## ordered Ba0.875Sr0.125PtTeO6 (11-20) [P312]
DFT-r2SCAN results
specific surface energy: 1.67 J/m2

## rock-salt scandium bismuthide
r2SCAN+rVV10 results
mass density: 7.88 g/cm³
E_coh per atom: 4.24 eV/atom
DOS(E_F): 0.155 per eV per atom

## δ′-dititanium nitride (101)
DFT-r2SCAN results
specific surface energy: 2.62 J/m2

## c-indium oxide, Zn at an interstitial site
the study of a defect (r2SCAN, against HSE06's band edges) results
defect formation energy for a midgap Fermi level, minimized over the allowed atomic chemical potentials: -0.39 eV
interstitial formation energy at mid-gap (elemental reference): -0.59 eV

## AlCuMg30O32 [P4/mmm]
DFT-r2SCAN results
ΔE_f: -2.90 eV/atom

## zinc-blende GaSb [F-43m]
HSEsol results
computed band gap: 0.89 eV
experiment: band gap = 0.7 eV (ZnS type, 298 K)

## CrB-type AlHf
r2SCAN+rVV10 results
ΔE_f: -0.45 eV/atom
experiment: formation enthalpy = -79.79 kJ/mol, or -0.4135 eV/atom (direct synthesis calorimetry)

## In2MoO6 [P321], ion: O, by: vacancy, directions: 1
r2SCAN+U+rVV10 (on a learned potential's structures, which DFT didn't relax again where its forces were small, with any size correction from that potential's own relaxations) results
remark: here with no correction for the supercell's size
activation energy for oxygen migration by the vacancy mechanism along the most favourable path: 1.33 eV